Simulation summary

formula	space group	case	theory	remark	result	expt.
awaruite (Ni3Fe)	-	-	DFT (PBE)	-	elastic stiffness c12 153.4 GPa; elastic stiffness c44 128.0 GPa; largest single-site spin moment (m_max) 2.897 μB; ν (Hill average) 0.290; polycrystalline longitudinal sound velocity 6.083 km s⁻¹; vt (polycrystal) 3.311 km s⁻¹	C12 148 GPa (298 K), C44 124 GPa (298 K), ordered moment 3.1 μB (single crystal, for Fe, 300 K, atomically ordered, neutron scattering)
AlSc5N6	P-6m2	-	HSE06 hybrid DFT	-	computed bandgap 1.90 eV	-
W2CSi	R-3m	-	r2SCAN meta-GGA	-	atomic volume 12.6 Å^3/atom	-
B3As3N8	Pm	-	PET-OMat-S+D3(BJ) (machine-learned potential)	-	wavenumber of the lowest-lying optical phonon at the Brillouin zone centre (negative if imaginary) -85.84 1/cm	-
SnTi2	P6_3/mmc	-	DFT (PBE)	-	atomic volume 18.6 Å^3/atom	volume 17.81 Å³/atom (diffraction)
moissanite-6H (SiC)	-	started as P63mc	Vashishta (force field)	-	atomic volume 10.3 Å^3/atom	volume 10.36 Å³/atom (6-layer polytype, diffraction)
Al5Ag2Mn3	P4/mmm	-	MACE-MPA-0 (machine-learned potential)	-	atomic volume 14.6 Å^3/atom	-
GeSi3C3Sn	P3m1	-	DFT (PBE)	-	atomic volume 14.3 Å^3/atom	-
Fe2Pt3Ni3	Pmm2	+1.6% biaxial strain in the (001) plane	DFT (PBEsol)	-	cell parameter a 3.699 Å; b lattice parameter 5.373 Å; cell length c 5.171 Å; density 14.10 g/cm³; mean distance to the closest neighbouring atom 2.490 Å; minimum first-shell distance around Pt 2.452 Å	-
Cr4ZnCuO8	F-43m	-	r2SCAN meta-GGA	-	computed E_CBM − E_VBM over the mesh k-points only (may exceed the true Eg, taken as 0 if below 0.1 eV) 0.00 eV	-
Cd3Se3O10	P21	-4.5% biaxial strain in the (010) plane, other dimensions held	DFT (PBEsol)	-	mean distance to the closest neighbouring atom 1.790 Å; minimum first-shell distance around O 1.649 Å; longest O–neighbour distance in the first coordination sphere 1.763 Å	-
AsPN2Cl4	Cm	+4.5% uniaxial strain along [010], other dimensions held	HSE06@PBE	-	computed minimum direct band gap 4.422 eV	-
TiNi4GeO8	F-43m	+2.25% biaxial strain in the (111) plane	DFT (PBE)	-	largest single-site spin moment (m_max) 1.574 μB	-
AlGa3N4	P-43m	+1% uniaxial strain along [111]	DFT (PBEsol)	-	atomic volume 11.2 Å^3/atom	-
CoPd2Fe	P2/m	-	EAM (force field)	-	bulk modulus K 185 GPa	-
zinc-blende AlN	-	-	HSE06 hybrid DFT	-	computed bandgap 4.57 eV	band gap 5.4 eV (zincblende, indirect)
NbBiLi2O6	Amm2	-	DFT (PBE)	-	longest Nb–neighbour distance in the first coordination sphere 2.004 Å	-
MoMg2As2F	P-6m2	-	PET-MAD-S 1.6 (machine-learned potential)	-	G_Hill 26.72 GPa; Young's modulus E in the Hill approximation 71.71 GPa; elastic stiffness c11 111.0 GPa; elastic stiffness c12 31.88 GPa; elastic stiffness c13 68.04 GPa; elastic stiffness c33 161.9 GPa	-
LaLiCs2F6	Fm-3m	-	DFT (PBEsol)	without LO-TO splitting	highest optical phonon frequency at Γ 440 1/cm	-
α-AlLiO2	R-3m	+1.2% biaxial strain in the (0001) plane	DFT (PBEsol)	without LO-TO splitting	highest optical phonon frequency at Γ 699 1/cm	-
ReSSe	-	sheet	revPBE	-	near-Fermi-level density of states (DOS, window half-width ≈ 0.2 eV) 0.543 states/eV per atom	-
WMo2ReS8	P3m1	+2.25% biaxial strain in the (0001) plane	PBE+D3(BJ)	-	near-Fermi-level density of states (DOS, window half-width ≈ 0.4 eV) 0.267 states/eV per atom; spin polarization near the Fermi level 17.20 %; largest single-site spin moment (m_max) 0.381 μB; E_strained − E_unstrained 9.638 meV per atom; mean in-plane stress σ∥ (positive = tensile) 4.337 GPa	-
Pb4S2TeSe	Pm	-	rVV10	-	bulk modulus K 37 GPa	-
InAuPd2	Fm-3m	at 5 GPa	DFT (PBEsol)	-	near-Fermi-level density of states (DOS, window half-width ≈ 0.2 eV) 0.371 states/eV per atom; Fermi velocity averaged over the Fermi surface 9.178 10⁵ m/s	-